DFT results

C4 Hf3 Mo1 (R-3m) / DFT-PBEsol / density of states within about 0.4 eV of the Fermi energy 0.235 states/eV per atom
Ba1 P1 Pt1 (P2_13), C_i (q = 0) defect, 24-atom cell / DFT-r2SCAN / density of states within about 0.4 eV of the Fermi energy 0.371 states/eV per atom
Hf5N5SO (Cm) / SCAN / density of states within about 0.4 eV of the Fermi energy 0.099 states/eV per atom
N1 Sc3 Te3 (P-62m) / DFT-PBEsol / density of states within about 0.4 eV of the Fermi energy 0.168 states/eV per atom
MnP-type WP (Pnma), neutral P vacancy, 32-atom cell / DFT-PBE / density of states within about 0.4 eV of the Fermi energy 0.524 states/eV per atom
ordered CdS0.5Se0.5 (P4/mmm), S_Se (q = 0) defect, 32-atom cell / DFT-r2SCAN (remark: doubtful) / density of states within about 0.4 eV of the Fermi energy 0.046 states/eV per atom
ferrosoferric oxide (Fe3O4) (I4_1/amd), Ni_Fe defect (4-fold site), 1 in 12 / DFT-PBE (remark: not the ground state; doubtful) / density of states within about 0.4 eV of the Fermi energy 0.980 states/eV per atom / spin polarisation of the electronic states near the Fermi level -24.40 % / total spin magnetic moment of the cell 45.83 Bohr magnetons / maximum site-projected spin moment 3.826 Bohr magnetons
Ir1 Pt3 Si4 (Pm), Zn_Si defect (site 4 of 4), 1 in 16 / DFT-PBE / density of states within about 0.4 eV of the Fermi energy 0.224 states/eV per atom
Hf6Al2CN (C2/m), neutral Hf vacancy (next to 1 C and 1 N), 30-atom cell / DFT-r2SCAN / density of states within about 0.4 eV of the Fermi energy 0.533 states/eV per atom
Hf2SiAs3 (P-4m2), Zr substituting for Hf, 12.5% Zr / DFT-PBEsol / density of states within about 0.4 eV of the Fermi energy 0.291 states/eV per atom
Ga1 Gd1 Mg1 (P-62m) / DFT-PBEsol / density of states within about 0.4 eV of the Fermi energy 0.636 states/eV per atom / spin polarisation of the electronic states near the Fermi level -36.38 % / maximum site-projected spin moment 6.971 Bohr magnetons
C4 Hf1 Nb2 V1 (R3m), Vac_V (q = 0) defect, 32-atom cell / DFT (LDA) / density of states within about 0.4 eV of the Fermi energy 0.344 states/eV per atom
C4 Nb1 Ti3 (Pmmm) / RPBE / density of states within about 0.4 eV of the Fermi energy 0.242 states/eV per atom
metallic rhodium (Rh) (Fm-3m) / PBEsol+D3(BJ)-ATM / density of states within about 0.4 eV of the Fermi energy 1.303 states/eV per atom / Hill shear modulus 186.7 GPa / Hill Young's modulus EH 467.9 GPa / elastic stiffness constant C11 502.2 GPa / elastic stiffness constant C12 222.6 GPa / elastic stiffness constant C44 226.6 GPa [experiment: shear modulus 153 GPa, Young's modulus 379 GPa (fcc), C11 412.6 GPa (single crystal, 300 K), C12 193.5 GPa (single crystal, 300 K), C44 184 GPa (single crystal)]
TiTaNi2Al4 (Pmm2) / RPBE / density of states within about 0.4 eV of the Fermi energy 0.786 states/eV per atom
Ag3 Al3 Cu4 (P3m1) / DFT-r2SCAN / density of states within about 0.4 eV of the Fermi energy 0.226 states/eV per atom